Calculated properties

When Ti3WAl2C2 (P3m1) is calculated with DFT-PBEsol, the V/N is 13.4 Å3/atom.
When U2N2ICl (P4mm) is calculated with DFT-PBEsol, the V/N is 20.5 Å3/atom.
When Mg2YAg (Imm2) is calculated with DFT-PBEsol, the V/N is 21.6 Å3/atom.
When SrSeO4 (Cmcm) is calculated with r²SCAN+D3(BJ)-ATM, the V/N is 15.6 Å3/atom. Experimentally, SrSeO4 (P21/c) has a volume of 14.52 Å³/atom (diffraction).
We ran DFT-PBEsol on Hf2Zr2GaSi (C2) and found that its V/N is 19.0 Å3/atom.
When La3Au2 (Fmmm) is calculated with DFT-PBEsol, the V/N is 26.8 Å3/atom.
When AgInS2O8 (C2/m) is calculated with GAM, the V/N is 14.4 Å3/atom.
When KZnSb (P63/mmc) is calculated with PET-OMat-S (machine-learned potential), the V/N is 32.4 Å3/atom. As measured, it has a volume of 31.24 Å³/atom (diffraction).
When W6Mo (I4/mmm) is calculated with PET-MAD-S 1.6 (machine-learned potential), the V/N is 15.9 Å3/atom.
We ran r²SCAN+D3(BJ) on Ca2Pd2Ga (C2/c) and found that its V/N is 20.9 Å3/atom.
When Li2ZnCdAs2 (P-4m2) is calculated with PET-MAD-S 1.6 (machine-learned potential), the V/N is 18.8 Å3/atom.
When Mg2Cd4Se2S3Te (Cm) is calculated with DFT-r2SCAN, the V/N is 27.2 Å3/atom.